Computed values

Crystal & Symmetry & Case & Functional & Remark & Result & measured \\
\hline
HfPt2S3Se3 & P3m1 & - & rVV10 & doubtful: the gap is so narrow that the bands may be inverted & hole effective mass (harmonic mean over directions) 0.580 m0 & - \\
tetragonal NbVAu2 & P4/mmm & +1.5% biaxial strain in the (110) plane, other dimensions held & HSE03 & without LO-TO splitting & highest-frequency Γ mode without LO–TO splitting 180 cm-1 & - \\
orthorhombic Ti3NbIr2 & Cmmm & - & WC & - & electronic density of states near the Fermi level (within about 0.2 eV) 0.549 states/eV per atom & - \\
tetragonal AgNiP & I4/mmm & - & r²SCAN+rVV10 & - & heat of formation -0.12 eV atom⁻¹ & - \\
tetragonal Ga4NP2As & I-42m & - & DFT-HSE06 & - & cell volume per atom 18.2 Å³/atom & - \\
monoclinic Ba2Cu2Cd2S5 & C2/m & -2% uniaxial strain along [001] & DFT-PBEsol & doubtful & ⟨ε∞⟩ 7.409; directionally averaged long-wavelength refractive index 2.722 & - \\
tetragonal GaBP2 & P-4m2 & -0.5% uniaxial strain along [001] & MN12-SX & - & calculated band gap 1.12 eV & - \\
cubic Cu3SbS4 & P-43m & - & WC & - & heat of formation -0.23 eV atom⁻¹ & Cu3SbS4 (I-42m): formation enthalpy = -248 kJ/mol (powder, 298 K, EMF) \\
orthorhombic ordered Rb1.5K1.5TeF & Fmmm & - & DFT-r2SCAN & - & hole effective mass (harmonic mean over directions) 0.709 m0; ω_max(Γ) of the simulation cell 237.1 cm-1; energy relative to the composition-weighted average of Rb3TeF and K3TeF in their Pm-3m forms 9.004 meV atom⁻¹ & - \\
tetragonal NbMo3 & P4/mmm & - & DFT-PBEsol & - & cell volume per atom 15.8 Å³/atom & - \\
orthorhombic Ga2STe2 & Imm2 & at 4 GPa & DFT-r2SCAN & - & a-axis length 4.033 Å; unit-cell parameter b 11.78 Å; length of lattice vector c 5.487 Å; density 5.435 g/cm3; avg. NN distance rNN 2.367 Å; shortest Te–X distance (X in the first shell) 2.600 Å & - \\
2H-SiC & P63mc & -0.75% biaxial strain in the (11-20) plane & DFT-r2SCAN & - & lowest ω_opt(Γ) (< 0 if imaginary) 270.5 cm-1; average lattice thermal conductivity at 300 K 515.7 W/m·K; lattice thermal conductivity perpendicular to the c axis at 300 K 536.8 W/m·K; c-axis lattice thermal conductivity at 300 K 473.5 W/m·K; mean κ_lat of the monoisotopic crystal at T = 300 K 586.1 W/m·K & SiC (6H, P63mc): thermal conductivity = 4.9 W/(cm K) (293 K, doping 1e17 cm-3); unstrained SiC (4H, P63mc): thermal conductivity = 345 W/(m K) (single crystal, along c, 300 K, semi-insulating); unstrained SiC (6H, P63mc): thermal conductivity = 4.9 W/(cm K) (in the basal plane, 298 K) \\